| crystal | symmetry | case | functional | remark | result | experiment |
|---|---|---|---|---|---|---|
| Sc4FeCo3Rh4 | P2/m | - | DFT (LDA) | - | net magnetic moment 0.3 μB per atom | - |
| Si$_2$CGe | #160 | substitutional P on the C site, site fraction 1/7 | DFT (PBEsol) | - | density of states within about 0.4 eV of the Fermi level 0.226 states/eV per atom | - |
| CrNbSe$_4$ | #10 | - | rev-vdW-DF2 | - | density of states within about 0.2 eV of the Fermi level 0.462 states/eV per atom; spin polarisation near the Fermi level 13.33 %; largest spin moment on one atom 2.447 μB | - |
| K$_2$Mg$_3$Ga$_3$ | #160 | - | DFT (r2SCAN) | - | density of states within about 0.4 eV of the Fermi level 0.280 states/eV per atom | - |
| BeMg2S2Se | P3m1 | neutral Be vacancy, 24-atom cell | MS2 | - | net spin moment of the cell 2 μB; largest spin moment on one atom 0.341 μB | - |
| WSSe | #160 | - | HSE06@PBE | - | theoretical band gap 1.3 eV | WSSe (R3m): optical gap 1.84 eV (film, 1 layer, photoluminescence band centre) |
| NbW$_4$ | #69 | (010) surface, 4.5 Å slab | MACE-MPA-0 (machine-learned potential) | - | surface energy 2.9 J/m² | - |
| Sn$_8$Ge$_4$Pb$_3$Si | #156 | - | r²SCAN+rVV10 | doubtful: it includes the strain energy of another functional's geometry | formation energy 0.2 eV per atom | - |
| NaIO$_2$F$_2$ | #63 | substitutional Hg on the Na site, site fraction 1/4 | LAK | - | largest spin moment on one atom 0.474 μB | - |
| InGaO$_3$ | #155 | - | HSE06@PBE | - | theoretical widest gap near the Fermi level 2.878 eV; theoretical gap between filled and empty levels 2.878 eV | InGaO3 (β-Ga2O3 type, C2/m): band gap 3.3 eV (approximate) |
| LiBa$_3$N | #194 | neutral N monovacancy, cell size N$_{atoms}$ = 30 | DFT (PBEsol) | - | density of states within about 0.4 eV of the Fermi level 0.958 states/eV per atom | - |
| ordered Mg$_{0.5}$Zn$_{0.5}$Te | #115 | substitutional Cl on the Te site, site fraction 1/16 | PBE+D3 | doubtful: it includes the strain energy of another functional's geometry | substitution energy 0.4 eV | - |
| CsRbNaScF$_6$ | #216 | - | SevenNet-l3i5+D3(BJ) (machine-learned potential) | - | shear modulus (Hill average) 21.84 GPa; Young's modulus (Hill average) 55.04 GPa; highest zone-centre vibration of the computed cell 481.8 cm⁻¹; energy of mixing from Rb2NaScF6 and Cs2NaScF6 in the Fm-3m structure 2.933 meV/atom | - |
| ordered In$_{0.5}$Ga$_{0.5}$Sb | #156 | (11$\bar{2}$0) surface, 8.9 Å slab | DFT (PBE) | doubtful: it includes the strain energy of another functional's geometry | surface energy 0.3 J/m² | - |
| YInAlGaO$_6$ | #146 | - | DFT (PBE) | - | mean electron effective mass 0.34 electron masses | - |
| AgSO$_3$F | #12 | - | HSE06@PBE | - | theoretical smallest direct gap 4.629 eV | - |
| zinc-blende ZnS | F-43m | (110) surface, 13.3 Å film | DFT (LDA) | doubtful: it includes the strain energy of another functional's geometry | surface energy 0.7 J/m² | - |
| VSn$_2$S$_6$ | #12 | two-dimensional crystal, thickness 1 layer | PBE+D3(BJ) | - | mean distance to the nearest neighbour 2.469 Å; height between the outermost atoms 3.033 Å; lattice constant a 3.518 Å; lattice constant b 18.78 Å | - |
| GaAl3N4 | Cm | neutral N vacancy (site 6 of 8), 32-atom cell, from the pure elements | DFT (PBE) | - | formation energy 5.1 eV | - |
| GaAlB$_4$N$_6$ | #8 | neutral N monovacancy (site 6 of 6), pure-element reservoirs, 36-atom supercell | DFT (LDA) | doubtful: it includes the strain energy of another functional's geometry | formation energy 5.6 eV | - |
| MgCr2O4 | I41/amd | neutral O vacancy, 28-atom cell | B3LYP | - | theoretical widest gap near the Fermi level 3.219 eV; theoretical gap between filled and empty levels 3.219 eV; net spin moment of the cell 0.000 μB; largest spin moment on one atom 2.507 μB | MgCr2O4 (Fd-3m): band gap 2.98 eV (nanostructure) |
| AlNbN2 | R-3m | (11-20) surface, 4.3 Å film | DFT (r2SCAN) | - | work function 3.8 eV | - |
| Mg$_3$P$_2$ | #224 | (111) surface, 6.9 Å slab | revPBE+D3 | - | ionization potential 3.8 eV | - |
| zinc-blende Si$_{0.5}$Ge$_{0.5}$ | - | (110) surface, H-terminated 4.0 Å slab | HSE06@PBE | - | theoretical band gap 2.9 eV | Si0.5Ge0.5 (alloy, amorphous): optical gap 1.43 eV (film, hydrogenated a-Si,Ge:H, about 50 at.% Ge, magnetron sputtered, Tauc plot) |
| SiSSe | P3m1 | sheet, 3 layers | r²SCAN+D3(BJ) | doubtful | ionization potential 6.2 eV | - |
| LaCoAl$_4$ | #51 | (001) surface, 13.8 Å slab | DFT (PBEsol) | - | density of states within about 0.2 eV of the Fermi level 0.445 states/eV per atom | - |
| hcp Ir | #194 | (10$\bar{1}$0) surface, 7.1 Å slab | DFT (PBEsol) | - | work function 5.5 eV | Ir (Fm-3m): work function 5.67 eV (one particular crystal face) |
| IrPt | #166 | neutral Ir monovacancy, Ir-rich environment, 32 atoms per supercell | DFT (PBEsol) | doubtful | formation energy 1.4 eV | - |
| Bi4Te5S | - | sheet | PBE+rVV10L | doubtful | ionization potential 5.4 eV | - |
| Co3Pd | P-6m2 | Pt substituting for Pd, 11.1% Pt | DFT (PBEsol) | - | density of states within about 0.4 eV of the Fermi level 0.988 states/eV per atom; spin polarisation near the Fermi level -59.92 %; net spin moment of the cell 47.95 μB; largest spin moment on one atom 1.737 μB | - |
| ZrPtS$_2$Se$_2$ | #6 | - | PBE0@PBE | - | theoretical band gap 1.7 eV | - |
| GaN | - | slab model of the (001) surface, around 8 angstroms thick, outermost gallium swapped out for aluminum | HSE06@PBE | - | theoretical band gap 3.4 eV | - |